When elpasolite Cs2NaBiCl6 (at the r2SCAN+rVV10 geometry) is calculated with G0W0@r2SCAN, the calculated E_g (direct) is 6.41 eV.

When Aurivillius-phase SrBi2Nb2O9 [Cmc21] (geometry optimized with r2SCAN) is calculated with B3LYP, the calculated E_g (direct) is 4.02 eV. As measured, it has a band gap of 3.43 eV (powder, UV-visible absorption edge).

When In6S7 [P21/m] is calculated with PBEsol, the calculated E_g (direct) is 0.06 eV. Experimentally, it has a band gap of 0.93 eV (optical band-edge spectroscopy).

When Ga2SnGeS6 [Fdd2] is calculated with r2SCAN+D3, the calculated E_g (direct) is 1.55 eV.

We ran HSE06 on K2Hg3Sn2S8 [Aea2] and found that its calculated E_g (direct) is 2.94 eV.

When KH3Se2O6 [Pbcn] is calculated with vdW-DF3-opt2, the calculated E_g (direct) is 4.36 eV. In the lab, KH3Se2O6 (Pbcn) shows an optical gap of 4.9 eV (single crystal, 298 K, approximate value, optical absorption edge).

When Ag2PdO2 [Immm] (on the r2SCAN structure) is calculated with HSE06, the calculated E_g (direct) is 2.24 eV.

When Mn4Nb2O9 [P-3c1] is calculated with r2SCAN0, the calculated E_g (direct) is 4.77 eV.

We ran G0W0@r2SCAN on α-BaZn2As2 [Pnma] (geometry optimized with r2SCAN) and found that its calculated E_g (direct) is 0.94 eV.

We ran PBEsol on wurtzite AlN and found that its calculated E_g (direct) is 4.11 eV. Experimentally, it has a band gap of 5.9 eV (wurtzite, 300 K).

When K2Sn2S5 [C2/c] is calculated with HSE06+D3, the calculated E_g (direct) is 2.73 eV.

When Mg2Pb [Fm-3m] (on the r2SCAN structure) is calculated with r2SCAN0, the calculated E_g (direct) is 1.48 eV.

We ran PBE on LuCd4O(BO3)3 [Cm] and found that its calculated E_g (direct) is 2.06 eV.

We ran r2SCANh on chalcopyrite AgAlSe2 and found that its calculated E_g (direct) is 2.41 eV. In experiments on it, the band gap is 2.55 eV.

When HfGeO4 [I41/a] is calculated with vdW-DF3-opt2, the calculated E_g (direct) is 4.24 eV.

When Tl4Nb2S11 [P-1] is calculated with r2SCANh, the calculated E_g (direct) is 2.02 eV.

When InAlP2 [I-42d] (on the r2SCAN structure) is calculated with an optimally tuned hybrid with spin-orbit coupling, the calculated E_g (direct) is 2.50 eV. In the lab, In0.5Al0.5P (zincblende random alloy, F-43m) shows a smallest direct gap of 2.6 eV (film, low-temperature optical absorption).

We ran MS2 on NaBrO3 [P213] and found that its calculated E_g (direct) is 5.08 eV.

We ran HSE06 on Bi2O2Se [I4/mmm] and found that its calculated E_g (direct) is 2.19 eV.

When Ba3Tb2P4S16 [Pbcn] is calculated with r2SCAN+D3 (remark: 4f levels left out), the calculated E_g (direct) is 2.71 eV.

We ran DD-RSH-CAM with spin-orbit coupling on demicheleite-(Br) (BiSBr) (at the r2SCAN+rVV10 geometry) and found that its calculated E_g (direct) is 2.40 eV. Experimentally, BiSBr (Pnma) has a smallest direct gap of 2.03 eV (film, photothermal deflection spectroscopy).

When α-MoO3 [Pnma] is calculated with rVV10, the calculated E_g (direct) is 2.65 eV. In experiments on MoO3 (orthorhombic alpha-MoO3, Pnma), the smallest direct gap is 3.2 eV (nanostructure, diffuse reflectance spectroscopy).

When CdSc2S4 [Fd-3m] (on the r2SCAN structure) is calculated with PBE0, the calculated E_g (direct) is 2.65 eV. Experiment gives it an optical gap of 2.3 eV (spinel, optical absorption).

When Ba4Ge3S9Cl2 [P63] is calculated with r2SCANh, the calculated E_g (direct) is 3.86 eV. Experimentally, it has a band gap of 2.91 eV (hexagonal).